Computed values

InGa2Al3P6 [R3, #146] by r2SCAN meta-GGA → volume 21.2 Å³/atom
FeRu4In5 [P4/mmm, #123] by MS-PBEl → volume 16.4 Å³/atom
C18H12N4 [P-1, #2], external pressure of 1 GPa by PBEsol+D3(BJ) → calculated band gap 1.49 eV
CsIO3 [R3m] by PET-OMat-S (machine-learned potential) → volume 21.9 Å³/atom [expt.: volume 20.37 Å³/atom (296 K, diffraction)]
NaKIn2O2 [Cm, #8] by HSE06 hybrid DFT → calculated smallest direct gap 1.105 eV
Cr5NiTe8 [P2/m, #10], -1.5% biaxial strain parallel to (001) by DFT (PBEsol) → volume 21.7 Å³/atom
KRuS3 [R-3m] by MACE-MPA-0 (machine-learned potential) → lowest optical phonon at the zone centre (negative if imaginary) -79.19 cm⁻¹
Os2B3 [P63/mmc] by r²SCAN+rVV10 → formation energy -0.27 eV/atom
Sr2Ca2Mg2P2BiSb [Cm, #8] by DFT (PBEsol) → electron effective mass 0.29 m_e
ZnCN2 [R-3m, #166], +1% [1-100] uniaxial strain by r²SCAN+rVV10 → energy relative to the unstrained cell 0.347 meV/atom, uniaxial stress, positive in tension 1.225 GPa
Mn2Au5Si [Pbam, #55] by MS0 → magnetic moment 1.14 μB/atom
Ba2ScSnO6 [P4/mmm, #123], ordering with P4/mmm symmetry, 33% of pairs unlike by r2SCAN meta-GGA → volume 14.4 Å³/atom